crystal  space group  system  measured  theory  remark  calculated direct band gap [eV]
GaAl3B2N6  P3m1  -  -  HSE06@PBE  -  4.887
Al3Hf2C2N3  Imm2  -  -  r2SCAN meta-GGA  -  0.548
scandium niobate (ScNbO4)  Cmmm  uniaxial strain ∥ [100]: +1.5%  ScNbO4 (P2/c): optical gap = 4.8 eV (from a fit with excitons, not a Tauc plot, at room temperature, by diffuse reflectance, on a powder)  HSE06 hybrid DFT  -  3.521
KNbSe2  P6_3/mmc  -3% equibiaxial strain in (0001), other strain components zero  -  HSE06@PBE  -  1.812
GaAl2As3  P3m1  -  -  PW91  -  1.086
Sc2AlBN4  Pm  -  -  MS2  -  0.606
SnGeS3Se  P1  +1.5% biaxial strain in the (001) plane  -  DFT-LDA  -  1.688
YSc2N3  C2/m  -  -  rev-vdW-DF2  doubtful: the gap is so narrow that the bands may be crossed or inverted  0.515